Calculated properties

## SiS2F12 [Pnnm, no. 58]
BSE on r2SCAN results
X-ray linear dichroism (XLD) at the sulfur K edge: 1.41 Mb
BSE core-exciton binding energy of the first S K-edge peak: 7.2 eV

## KTl3Cu4O4 [C2, no. 5], temperature: 300, bands: hse06, carriers: holes, doping: 19
strained cells' stresses (r2SCAN+U) results
longitudinal modulus CL as entered in AMSET: 42 GPa

## ordered Mg0.75Cd0.25Se [P-43m, no. 215], temperature: 300
HSE06 results
largest principal value of the lattice thermal conductivity tensor at 300 K (HSE06, phonon BTE): 9.60 W m-1 K-1
isotopically pure mean κL at 300 K (HSE06, BTE): 10.05 W m-1 K-1
four-phonon scattering fraction for heat-carrying phonons at 300 K (BTE, HSE06): 15.3 %
phonon mean-free-path at a normalised accumulated thermal conductivity of 0.5 at 300 K (Peierls–Boltzmann equation, HSE06): 112.2 nm
κph(300 K) along a from HSE06 Boltzmann transport calculations: 9.60 W m-1 K-1
BTE-calculated LTC along the b axis at 300 K using HSE06: 9.60 W m-1 K-1

## 2H-tungsten(IV) sulfide [P63/mmc, no. 194]
r2SCAN+rVV10, at 300 K with vibrations results
phonon-corrected volume V at 300 K from the r2SCAN meta-GGA: 18.26 Å3/atom
lab value: volume 17.68 Å³/atom (diffraction)

## titanium(IV) oxide (TiO2) [C2/m, no. 12]
HSE06 results
calculated band gap: 4.51 eV
lab value: TiO2 (phase not stated): band gap 3.1 eV (approximate)

## zinc-blende yttrium(III) nitride
r2SCAN with the gap of HSE06, with independent particles results
imaginary refractive index k of the film at 532 nm: 0.00
index of refraction of the film at 532 nm: 2.56

## 9R-barium ruthenium trioxide [R-3m, no. 166]
r2SCAN results
cell volume per atom: 13.8 Å3/atom
lab value: volume 13.78 Å³/atom (diffraction)

## LiMg6Ga3 [P63mc]
r2SCAN results
mass density: 2.98 g/cm^3
energy relative to competing phases: 67 meV per atom
cohesive energy: 2.16 eV/atom
N(EF): 0.35 per eV per atom